DFT results

compound  space group  system  theory  remark  result  measured
vacancy-ordered double perovskite Cs2PtCl6  Fm-3m  -  GW (G0W0@PBE)  -  theoretical band gap 4.37 eV  optical gap 2.16 eV (powder)
rhombohedral ZnMgTe2  R3m  uniaxially strained by -1% along [11-20]  HSE06@PBE  -  theoretical band gap 2.15 eV  -
1T-HfS2  P-3m1  -  LDA (VWN)+SOC  -  theoretical Eg (direct) 1.562 eV  -
orthorhombic Ru4LaGdSi4  Cmmm  +1% equibiaxial strain in (010)  DFT-r2SCAN  -  magnetic moment per atom 0.72 μB/atom  -
cubic AsTe  Fm-3m  uniaxially strained by +2.4% along [111]  CHGNet 0.3.0 (machine-learned potential)  -  mean atomic volume 26.1 Å^3/atom  -
calcite CaCO3  R-3c  -  SevenNet-l3i5 (machine-learned potential)  -  mean atomic volume 12.7 Å^3/atom  volume 12.25 Å³/atom (295 K, diffraction)
NiAg2  I4/mmm  -  MACE-MPA-0 (machine-learned potential)  -  bulk elastic modulus 102 GPa  -
orthorhombic Nb2CN  Pmc21  pressurized to 4.5 GPa  PET-MAD-S 1.6 (machine-learned potential)  -  mean atomic volume 13.4 Å^3/atom  -
orthorhombic Al8TaTi3  Imm2  +1% equibiaxial strain in (010)  DFT-PBEsol  -  distance from tantalum to the furthest atom in its first coordination sphere 3.059 Å; out-of-plane strain normal to (010) -0.683 %  -
antiperovskite NiFe3N  -  uniaxially strained by -1.5% along [110]  DFT (LDA)  doubtful: it includes the strain energy of another functional's geometry  strain-induced change in total energy -3.706 meV per atom  -
tetragonal TaN  I41md  +2% equibiaxial strain in (001), other strain components zero  rev-vdW-DF2  -  theoretical band gap 0.67 eV  unstrained TaN (ε, hexagonal B35): band gap 0 eV (a metal, no gap)
rhombohedral ZnCoTe2  R3m  uniaxially strained by +3% along [1-100]  MACE-MPA-0 (machine-learned potential)  -  mean atomic volume 26.9 Å^3/atom  -
double perovskite InCuCs2Br6  -  -  AM05  -  mean atomic volume 30.9 Å^3/atom  -
orthorhombic W6Nb  Fmmm  uniaxially strained by -2% along [100]  DFT-PBEsol  doubtful: the k-mesh, or the interpolation on it, may be too coarse  density of states within about 0.2 eV of the Fermi energy 0.410 states/eV per atom  -
cubic NbZrBaKO6  F-43m  -  DFT-PBEsol  -  lowest optical-branch frequency at the BZ center (negative for an imaginary mode) 103.6 cm-1; mean high-frequency relative permittivity 5.358; directionally averaged long-wavelength refractive index 2.315; birefringence (ne − no) 0.000  -
tetragonal Al2YLaO6  I-42m  -  DFT-PBEsol  -  hole effective mass mh* harmonically averaged over directions 1.058 mₑ  -
monoclinic FeNaO2  C2/m  +0.5% equibiaxial strain in (100)  WC+U  -  maximum site-projected spin moment 4.166 μ_B  unstrained FeNaO2 (β, Pna21): ordered moment 4.2 μB (for Fe, 290 K)
orthorhombic Ge3Hf3N8  Imm2  -  optB88-vdW  -  ΔEf -0.97 eV/atom  -
monoclinic AgCoTe4  P21/c  -  DFT-PBEsol  -  mean atomic volume 23.1 Å^3/atom  -
rhombohedral MoTiHf2N4  R3m  +1.5% equibiaxial strain in (11-20)  PET-OMAD-S (machine-learned potential)  -  strain-induced change in total energy 5.570 meV per atom; average in-plane normal stress (+ tensile, − compressive) 5.653 GPa  -
In8P5As3  Pm  +1.6% uniaxial strain along [100]  PET-OMAD-S (machine-learned potential)  -  strain-induced change in total energy 2.078 meV per atom; uniaxial stress (tension positive) 1.573 GPa  -
hexagonal PbAg2Si  P63/mmc  -  DFT-PBEsol  -  calculated density 8.695 g cm⁻³; mean NN distance 2.803 Å; unit-cell parameter a 4.837 Å; cell parameter along the c axis 8.501 Å; mean distance d_avg of the 11 nearest atoms from the Ag site 3.077 Å  -
Ti4CN3  Cmmm  -  DFT-PBE  -  density of states within about 0.2 eV of the Fermi energy 0.371 states/eV per atom  -
θ-Al2O3  C2/m  uniaxially strained by -0.5% along [010]  DFT-PBE  -  distance from aluminum to the furthest atom in its first coordination sphere 2.016 Å; mean transverse normal strain 0.111 %  -